Computed values

Task: estimate the MACE-MPA-0 (machine-learned potential) result for ZrTiSn$_2$Se$_8$ (P2/m) (remark: doubtful: it includes the strain energy of another functional's geometry).
Answer: formation energy per atom -0.72 eV/atom

Q: What does GGA-PBE give for OsRuAs4 (P2/m) (+0.75% uniaxial strain along [001]) (remark: without LO-TO splitting)?
A: The maximum zone-center phonon frequency (no LO-TO splitting) is 299 cm⁻¹.

Q: What does r²SCAN give for LiFe$_6$P$_4$ (P-6m2) (remark: doubtful)?
A: The atomic volume is 11.7 Å3/atom.

Task: estimate the MACE-MPA-0 (machine-learned potential) result for Li2Fe3TeO8 (P63mc) (+2.25% biaxial strain in the (0001) plane).
Answer: total energy per atom referenced to zero strain 7.165 meV atom⁻¹ and avg. in-plane stress (+ = tension) 4.466 GPa

Q: What does r²SCAN give for PbCdTe2 (I4/mcm)?
A: The conduction-band effective mass is 0.21 mₑ.

Q: What does r²SCAN give for Li$_2$MnV$_3$O$_8$ (R3m) (same cell size and shape as Li$_2$MnNb$_3$O$_8$)?
A: The maximum atom-resolved spin moment is 4.373 μB.

Q: What does PBE+D3(BJ) give for Sc2AlB3N6 (P-6) (on the lattice of Ga2AlB3N6) (remark: doubtful)?
A: The harmonic mean of the directional hole effective masses is 2.054 mₑ.

Task: estimate the HSE06@PBE result for Mg$_5$ZnO$_6$ (C2/m) (sheared by +3% between the [001] and [010] axes).
Answer: calculated E$_{gap}$ 5.47 eV

Q: What does GGA-PBEsol give for NaLiCrO$_4$ (Cmcm) (sheared by +2.25% between the [001] and [100] axes)?
A: The calculated E$_{gap}$ is 2.60 eV.

Q: What does PET-OMat-S (machine-learned potential) give for AuAgSn$_2$ (Imm2)?
A: The lowest optical-branch frequency at the BZ center (negative for an imaginary mode) is 34.32 cm⁻¹.

Q: What does DFT-LDA give for B11 TiAu (P4/nmm)?
A: The near-Fermi-level density of states (DOS, window half-width ≈ 0.2 eV) is 0.501 states/eV per atom and the ⟨v$_F$⟩ is 4.423 10⁵ m/s.

Task: estimate the GGA-PBEsol result for La$_3$Pb (Pm-3m).
Answer: near-Fermi-level density of states (DOS, window half-width ≈ 0.2 eV) 1.372 states/eV per atom, isotropic shear modulus μ (Hill approximation) 24.46 GPa, VRH-averaged elastic modulus E 62.41 GPa, C11 68.28 GPa, C12 35.39 GPa and C44 31.93 GPa

Q: What does GGA-PBEsol give for Rb$_2$GeSe$_3$ (C2/m) (biaxially strained by +1.5% in the (001) plane)?
A: The longest Ge–neighbour distance in the first coordination sphere is 2.442 Å and the perpendicular strain ε$_⊥$ along the (001) normal is -0.893 %.

Task: estimate the GGA-PBE result for La2FeRh2Zn (Pnma).
Answer: lattice parameter a 7.217 Å, length of lattice vector b 4.222 Å and c 16.19 Å

Task: estimate the GGA-PBEsol result for chromium (Im-3m).
Answer: atomic volume 11.2 Å3/atom
In experiments on it, the volume is 11.99 Å³/atom (diffraction).

Q: What does GGA-PBEsol give for thorium dioxide (Fm-3m) (biaxially strained by +1% in the (001) plane) (remark: doubtful)?
A: The conduction-band effective mass is 1.42 mₑ.

Task: estimate the rev-vdW-DF2 result for Ge2SSe (P21/m) (+3.6% biaxial strain in the (001) plane).
Answer: atomic volume 23.5 Å3/atom

Q: What does PBE0@PBE give for CaSnO$_2$Se (Amm2) (under 10 GPa)?
A: The calculated E$_{gap}$ is 2.21 eV.

Q: What does GGA-PBE give for ordered K0.5Li0.5HTe (Pm, monoclinic) (uniaxially strained by +0.8% along [001])?
A: The harmonic mean of the directional hole effective masses is 0.820 mₑ, the total energy per atom referenced to zero strain is 0.055 meV atom⁻¹ and the uniaxial stress σ (positive in tension) is 0.119 GPa.

Q: What does PET-OMat-S (machine-learned potential) give for CoPd$_2$Si$_6$ (P-3m1)?
A: The formation energy per atom is -0.30 eV/atom.

Task: estimate the GGA-PBE result for indium oxide (Pnma).
Answer: formation energy per atom -1.36 eV/atom
Experiment gives In2O3 (Ia-3) a formation enthalpy of -930.9 kJ/mol (298 K).

Task: estimate the SevenNet-0 (machine-learned potential) result for α-quartz silica.
Answer: C44 54.64 GPa, Hill-averaged Poisson ratio 0.058, longitudinal sound velocity v$_l$ (polycrystalline) 6.088 km/s, transverse sound velocity v$_t$ of the polycrystalline aggregate 4.171 km/s and θ$_D$^el 569.8 K
Experiment gives SiO2 (P3221) a C44 of 58 GPa (α quartz, single crystal), a Poisson's ratio of 0.077 (α, isotropic aggregate average), a longitudinal speed of sound of 6.05 km/s (α-quartz, 298 K), a transverse speed of sound of 4.09 km/s (295 K, Voigt-Reuss-Hill average of measured elastic constants) and a Debye temperature of 574 K (low quartz, from elastic constants, from averaged shear and compressional velocities).

Q: What does r²SCAN give for an isolated sheet of SnPtS$_4$ (uniaxial strain of +2% parallel to the shortest primitive vector)?
A: The in-plane transverse strain is -0.413 %.

Q: What does HSE06@PBE give for Y$_2$GeSiO$_7$ (C2/m) (-3% [100] uniaxial strain)?
A: The calculated E$_g$^dir is 6.264 eV.

Task: estimate the GGA-PBE result for Ge$_2$Si$_5$C (Pm).
Answer: atomic volume 18.4 Å3/atom

Task: estimate the GGA-PBEsol result for Nb$_2$TiMoS$_8$ (Cm).
Answer: atomic volume 21.0 Å3/atom

Q: What does r²SCAN give for Ba$_3$HfTi$_2$O$_9$ (Pmm2) (+0.8% [010] uniaxial strain)?
A: The longest O–neighbour distance in the first coordination sphere is 2.124 Å and the mean lateral strain ε$_{lat}$ is -0.227 %.

Task: estimate the PET-OMat-S (machine-learned potential) result for InGa7P8 (P3m1) (+1% biaxial strain in the (0001) plane).
Answer: atomic volume 21.9 Å3/atom

Task: estimate the LDA (VWN) result for an isolated sheet of Ga$_2$SeTe$_2$ (same cell size and shape as Sb$_2$SeTe$_2$) (remark: doubtful).
Answer: near-Fermi-level density of states (DOS, window half-width ≈ 0.2 eV) 0.724 states/eV per atom

Task: estimate the GGA-PBEsol result for CuGaO2 (P3m1).
Answer: net magnetization 0.03 μB per atom

Q: What does MACE-MPA-0+D3(BJ) (machine-learned potential) give for ordered Sn$_{0.25}$Si$_{0.75}$O$_2$ (Immm)?
A: The isotropic shear modulus μ (Hill approximation) is 154.1 GPa, the VRH-averaged elastic modulus E is 386.5 GPa, the Hill-averaged Poisson ratio is 0.254, the longitudinal sound velocity v$_l$ (polycrystalline) is 9.614 km/s, the transverse sound velocity v$_t$ of the polycrystalline aggregate is 5.520 km/s and the θ$_D$^el is 875.8 K.

Q: What does PBE+D3(BJ) give for Al$_8$Te$_3$Se$_3$S$_2$ (Pm)?
A: The average Al-site bond length (4 nearest neighbors) is 2.518 Å.